* Mg2HfO4 [No. 74]: MACE-MPA-0 (machine-learned potential) formation energy -3.17 eV per atom
* TaIr [No. 65]: HSE12s volume 15.8 Å³ per atom; vs expt.: TaIr (Pmma): volume = 15.47 Å³/atom (diffraction)
* YCo2BSi [No. 107]: DFT (PBEsol) bulk modulus 160 GPa
* MgCd2HgS4 [I-42m]: rev-vdW-DF2 (remark: doubtful: it includes the strain energy of another functional's geometry) formation energy -0.78 eV per atom
* RbTlI2O6 [No. 6], on the lattice of KRbI2O6: DFT (PBEsol) (remark: without LO-TO splitting) highest zone-center phonon 760 cm⁻¹
* AgCd2GaSe4 [I-4]: PET-OMat-S (machine-learned potential) formation energy -0.53 eV per atom
* CaHe2HfF6 [No. 225]: DFT (PBEsol) (remark: doubtful) electron effective mass 2.18 electron masses
* ordered TaAl0.5Ga0.5B [No. 6]: HSE06 hybrid DFT calculated band gap 0.00 eV